ZnSeF [No. 5] (+1.6% biaxial strain in the (001) plane) was studied in r2SCAN+D3(BJ)-ATM, where its volume per atom equals 20.7 Å³/atom. Cu₂Ni [No. 189] was studied in EAM (force field), where its volume per atom equals 12.0 Å³/atom. Within r2SCAN+rVV10, Ni3Zn3Ga [R-3m] is found to have a volume per atom of 12.8 Å³/atom. Within DFT-PBEsol, MgCaCs₂I₂Br₄ [No. 139] is found to have a volume per atom of 35.9 Å³/atom. Within MS-B86bl, LuSc3N4 [P-6m2] is found to have a volume per atom of 14.3 Å³/atom. Within DFT-HSE06, RuSi₂ [No. 225] is found to have a volume per atom of 14.7 Å³/atom. Within MS-PBEl, ordered Mg₀.₄Cd₀.₂Zn₀.₄Se [No. 119] is found to have a volume per atom of 25.9 Å³/atom. Within PET-OMat-S (machine-learned potential), ordered Hg₀.₄Zn₀.₆S₀.₄Te₀.₆ [No. 160] (-0.5% biaxial strain in the (10-10) plane) is found to have a volume per atom of 28.3 Å³/atom. Experiment gives PdBa2O3 (Immm) a volume of 17.39 Å³/atom (diffraction). PdBa₂O₃ [No. 71] was studied in GAM, where its volume per atom equals 18.6 Å³/atom. Measurements on YC2 (I4/mmm) find a volume of 13.95 Å³/atom (diffraction). Within PET-OMAD-S (machine-learned potential), tetragonal yttrium dicarbide is found to have a volume per atom of 13.5 Å³/atom. Within HSE12+SOC, AgLaMgSi₂ [No. 119] is found to have a volume per atom of 20.3 Å³/atom. Within DFT-PBEsol, ordered In₀.₂₅Ga₀.₅Al₀.₂₅As [No. 25] (-0.8% biaxial strain in the (001) plane) is found to have a volume per atom of 23.8 Å³/atom. Within AM05, Sn₃CdS₄ [No. 123] is found to have a volume per atom of 22.8 Å³/atom. ordered Zr₀.₅Hf₀.₅Ru [No. 225] was studied in DFT-HSE06, where its volume per atom equals 17.0 Å³/atom. When unstrained CuInS2 (I-42d) is measured, the volume is 21.22 Å³/atom (diffraction). CuAu-ordered copper indium sulfide [No. 115] (+1.5% biaxial strain in the (110) plane) was studied in DFT-HSE06, where its volume per atom equals 21.7 Å³/atom. stannite-type SnHgCu₂S₄ was studied in PET-OMat-S (machine-learned potential), where its volume per atom equals 21.9 Å³/atom. SnPb₂STe₂ [No. 156] was studied in vdW-DF3-opt2, where its volume per atom equals 30.8 Å³/atom. ordered BaS₀.₅Te₀.₅ [No. 123] was studied in r2SCAN+rVV10, where its volume per atom equals 38.3 Å³/atom. Within DFT-PBEsol, Co₃IrSi₄ [No. 146] is found to have a volume per atom of 11.3 Å³/atom. Within TM, GaTlCl₆ [No. 148] is found to have a volume per atom of 23.1 Å³/atom. Ti2Mo2S5Te3 [P3m1] was studied in rVV10, where its volume per atom equals 22.0 Å³/atom. Within optB88-vdW, AlInHgTe₄ [No. 82] is found to have a volume per atom of 34.5 Å³/atom. Within DFT-PBEsol, W₃TaHf₄Si₄ [No. 121] is found to have a volume per atom of 16.7 Å³/atom. Within DFT-r2SCAN, Y₂Si₃ [No. 43] is found to have a volume per atom of 19.4 Å³/atom.